Simulation summary

Compound & Symmetry & Case & Method & Calculated band gap [eV] & measured \\
\hline
AgCuAl2 & R3m, No. 160 & - & TPSS & 0.0 & - \\
InGa2As3 & I-4m2, No. 119 & - & PBE+D3(BJ) & 0.0 & - \\
β-lead fluoride & - & at 10 GPa & PBE & 4.3 & PbF2 (Fm-3m) at ambient pressure: band gap = 5.84 eV (298 K, reflectance) \\
ordered Hg0.5Mg0.5S & P3m1, No. 156 & - & GLLB-SC & 1.9 & - \\
AlB3N4 & P-43m, No. 215 & shear strain of +3.38% between the [110] and [001] directions & GW (G0W0@PBE) & 4.9 & - \\
anatase titanium dioxide & I4_1/amd, No. 141 & (001) biaxial strain, ε = +1% & PBEsol & 2.0 & unstrained TiO2 (anatase, I41/amd): band gap = 3.2 eV (bulk) \\
NaSbF6 & Fm-3m & - & r2SCAN & 6.1 & - \\
ordered LiI0.875Cl0.125 & Fm-3m, No. 225 & - & r2SCAN & 4.4 & - \\
RhMg & Pm-3m, No. 221 & at the lattice parameters of RhAl & rev-vdW-DF2 & 0.0 & - \\
cubic BAs & F-43m & - & PBE & 1.2 & band gap = 1.81 eV (cubic) \\
antifluorite Li2Te & Fm-3m & -1.2% uniaxial strain along [111] & LDA & 2.3 & - \\
hcp Zn & P63/mmc & at 20 GPa & BLYP & 0.0 & Zn (P63/mmc) at ambient pressure: band gap = 0 eV (a metal, no gap) \\